{"formula": "orthorhombic La3Ti3Al2C2", "sg": "Fmmm", "xc": "WC", "calculated bandgap [eV]": 0.00}
{"formula": "orthorhombic TaVIr2O8", "sg": "Immm", "case": "+1% (001) biaxial strain", "xc": "r²SCAN+rVV10", "calculated bandgap [eV]": 0.00}
{"formula": "ilmenite-type zinc metatitanate", "experimental value": "band gap = 3.06 eV", "xc": "optB88-vdW", "calculated bandgap [eV]": 3.05}
{"formula": "Ru3Ir", "sg": "Pmm2", "xc": "BLYP", "calculated bandgap [eV]": 0.00}
{"formula": "In4P3As", "sg": "P-43m", "xc": "r²SCANh", "calculated bandgap [eV]": 1.25}
{"formula": "tetragonal Hg2AgAlTe4", "sg": "I-42m", "xc": "r²SCANh", "calculated bandgap [eV]": 0.95}
{"formula": "MgB2C2", "sg": "Pnnm", "case": "at 5 GPa", "xc": "r2SCAN", "calculated bandgap [eV]": 1.44}
{"formula": "CuGa3P2S2", "sg": "P-4m2", "xc": "PBEsol", "calculated bandgap [eV]": 0.68}
{"formula": "rhombohedral ordered Ge0.4Sn0.6", "sg": "R3m", "case": "+3% (0001) biaxial strain", "xc": "HSE06", "calculated bandgap [eV]": 0.00}
{"formula": "orthorhombic TiAl2", "sg": "Pmmn", "xc": "optPBE-vdW", "calculated bandgap [eV]": 0.00}
{"formula": "tetragonal TiRhCu2", "sg": "P4/nmm", "xc": "HSE06", "calculated bandgap [eV]": 0.00}
{"formula": "triclinic GaB4As3PSb", "sg": "P1", "case": "under uniaxial strain of -2.4% in the [100] direction, other dimensions fixed", "xc": "B1WC", "calculated bandgap [eV]": 1.53}
{"formula": "rhombohedral InAl3P3Sb", "sg": "R3m", "xc": "HSE06", "calculated bandgap [eV]": 1.10}
{"formula": "orthorhombic BeZnSe2", "sg": "Pmn21", "xc": "TASK", "calculated bandgap [eV]": 3.78}
{"formula": "cubic RuSi2", "sg": "Fm-3m", "xc": "AM05", "calculated bandgap [eV]": 0.00}
{"formula": "tetragonal MgMnCo2", "sg": "P4/mmm", "case": "-2.25% biaxial strain parallel to (001), zero out-of-plane strain", "xc": "r²SCAN+rVV10", "calculated bandgap [eV]": 0.00}
{"formula": "rhombohedral BiInS3", "sg": "R-3", "experimental value": "BiInS3 (Pnma): band gap = 1.3 eV (film, 500 nm, optical absorption)", "xc": "GW (G0W0@r²SCAN)", "calculated bandgap [eV]": 1.85}
{"formula": "tetragonal ZrNi2Si2", "sg": "I4/mmm", "case": "+2.4% biaxial strain parallel to (001), zero out-of-plane strain", "xc": "r²SCAN+SOC", "calculated bandgap [eV]": 0.00}
{"formula": "rhombohedral Ga2AlBAs4", "sg": "R3m", "xc": "AM05", "calculated bandgap [eV]": 0.15}
{"formula": "monoclinic CrAu5", "sg": "C2/m", "xc": "PBEsol+DMFT", "remark": "not the ground state", "calculated bandgap [eV]": 0.00}
{"formula": "tetragonal Ca3AsBrCl2", "sg": "P4/mmm", "case": "in the Ca3SbBrCl2 lattice", "xc": "DD-r²SCANH", "calculated bandgap [eV]": 3.69}
{"formula": "orthorhombic V5Zn", "sg": "Cmmm", "case": "in the V5Au lattice", "xc": "HSE06", "calculated bandgap [eV]": 0.00}
{"formula": "tetragonal BaLaNiO4", "sg": "I4mm", "xc": "PBEsol+DMFT", "calculated bandgap [eV]": 0.00}
{"formula": "CuO", "sg": "P42/mmc", "case": "on the lattice of AgO", "xc": "HSE06", "calculated bandgap [eV]": 0.00}